{"compound": "Rb2CuCl4", "space_group": "Cmce", "measured": "a = 15.534, b = 7.197, c = 7.187 Å (diffraction, on the paper's own axes)", "method": "LAK", "lattice constant a [Å]": 15.615, "lattice constant b [Å]": 7.166, "lattice constant c [Å]": 7.163}
{"compound": "tolbachite (copper dichloride)", "measured": "a = 6.799, b = 3.294, c = 6.772 Å (monoclinic layered, 2.55 K, neutron powder diffraction, on the paper's own axes)", "method": "BEEF-vdW", "lattice constant a [Å]": 7.806, "lattice constant b [Å]": 3.341, "lattice constant c [Å]": 7.287, "cell angle β [degrees]": 125.20}
{"compound": "sodium indate (NaInO₂)", "space_group": "R-3m", "measured": "a = 3.235 Å (rhombohedral delafossite, hexagonal setting)", "method": "r²SCAN+rVV10", "lattice constant a [Å]": 3.231, "lattice constant c [Å]": 16.211}
{"compound": "SrIn₂As₂", "space_group": "P6₃/mmc", "measured": "a = 4.222, c = 18.11 Å (hexagonal EuIn2P2 type, single crystal, 200 K, single-crystal X-ray diffraction)", "method": "r²SCAN+D3", "lattice constant a [Å]": 4.227, "lattice constant c [Å]": 18.110}